Calculated properties

- SrNi$_{2}$SiGe (Fmm2): optB86b-vdW density of states within about 0.4 eV of the Fermi energy 0.609 states/eV per atom
- silver manganese indium telluride (AgMn$_{2}$InTe$_{4}$) (I-42m), +1.5% biaxial strain in the (001) plane, other dimensions held: MACE-MPA-0+D3(BJ) (machine-learned potential) lowest zone-center optical phonon frequency (negative if imaginary) 38.51 cm-1
- ordered CoAlSi$_{0.5}$Ge$_{0.5}$ (Imma): SevenNet-l3i5 (machine-learned potential) transverse wave speed c$_{T}$ in a polycrystalline solid 2.475 km s⁻¹, Debye temperature derived from elastic moduli 346.3 K
- MgAl$_{2}$B$_{2}$O$_{7}$ (R32): DFT-PBEsol (remark: without LO-TO splitting) ω$_{max}$(Γ) 1277 cm-1
- ordered In$_{0.5}$Al$_{1.5}$Ru (P4/mmm): PBEsol+DMFT largest long-lived d-shell local moment in the paramagnetic state 0.070 Bohr magnetons, largest instantaneous d-electron local moment 1.372 Bohr magnetons, mass enhancement factor 1.095
- AgZn2AlTe4 (I-42m): HISS compression modulus 50 GPa
- barium silver gold oxide (Ba$_{2}$AgAuO$_{4}$) (C2/m): MACE-MPA-0 (machine-learned potential) volume per atom 18.7 Å³/atom
- magnesium vanadium oxide (Mg$_{5}$VO$_{6}$) (C2/m): DFT-PBEsol lowest zone-center optical phonon frequency (negative if imaginary) 263.8 cm-1
- Rb$_{2}$PoCl$_{6}$ (I4/m): hybrid DFT (HSE06) lowest zone-center optical phonon frequency (negative if imaginary) 10.83 cm-1
- zinc-blende BeSe: AFQMC cohesion energy 4.084 eV/atom; vs expt.: cohesive energy = 725 kJ/mol, or 3.76 eV per atom (heats of formation)
- Te3SeO8 (Ama2): HSE06+D3(BJ) volume per atom 15.3 Å³/atom; vs expt.: Te3SeO8 (P-1): volume = 14.64 Å³/atom (diffraction)
- IrCuAl2 (P-6m2): DFT (r2SCAN) ρλ figure of merit for basal-plane transport 9.050 10⁻¹⁶ Ω m², out-of-plane (c-axis) ρλ product 6.728 10⁻¹⁶ Ω m²
- Ga5PAs3Sb (Imm2), on the lattice of Al5PAs3Sb: DFT (r2SCAN) mean nearest-neighbour distance 2.467 Å, average distance from the Ga site to its 4 nearest neighbors 2.485 Å
- Ta-Pd compound Ta$_{2}$Pd (I4/mcm): hybrid DFT (HSE06) density of states within about 0.2 eV of the Fermi energy 0.696 states/eV per atom
- Ca4Rh2NiPdZn2 (Cm): SevenNet-0 (machine-learned potential) compression modulus 68 GPa
- Pd-In compound PdIn$_{2}$ (I4/mcm): DFT-PBEsol lowest zone-center optical phonon frequency (negative if imaginary) 78.33 cm-1
- barium magnesium selenide (Ba$_{2}$MgSe$_{3}$) (Immm): PET-MAD-S 1.6 (machine-learned potential) isotropic shear modulus μ (Hill approximation) 23.70 GPa, modulus of elasticity (Hill average) 60.35 GPa, Voigt-Reuss-Hill Poisson ratio ν$_{VRH}$ 0.273, polycrystalline longitudinal elastic wave velocity v$_{l}$ 3.979 km s⁻¹, transverse wave speed c$_{T}$ in a polycrystalline solid 2.223 km s⁻¹, Debye temperature derived from elastic moduli 234.8 K
- delafossite PtCoO$_{2}$, +3% biaxial strain in the (10-10) plane: optB86b-vdW volume per atom 10.7 Å³/atom
- barium titanium fluoride (BaTiF$_{6}$) (R-3m): HSE06+BSE E$_{b}$^exc of the direct-exciton ground state 3.022 eV, E$_{opt}$ (first bright exciton) 4.464 eV, index of refraction at 589 nm (excitons included) 1.703
- Li3AgIn2Cl6 (C2): DFT (r2SCAN) volume per atom 23.3 Å³/atom
- zirconium molybdenum nickel silicide (ZrMoNiSi$_{3}$) (Amm2), on the lattice of ZrHfNiSi3: hybrid DFT (HSE06) (remark: without LO-TO splitting) ω$_{max}$(Γ) 361 cm-1
- Ti-Ir compound TiIr (Cmmm): HISS density of states within about 0.4 eV of the Fermi energy 0.267 states/eV per atom
- KSrRhH6 (F-43m): DFT-PBEsol volume per atom 12.5 Å³/atom
- CsSnI3 (I4/mcm): DFT (LDA) calculated energy gap 0.19 eV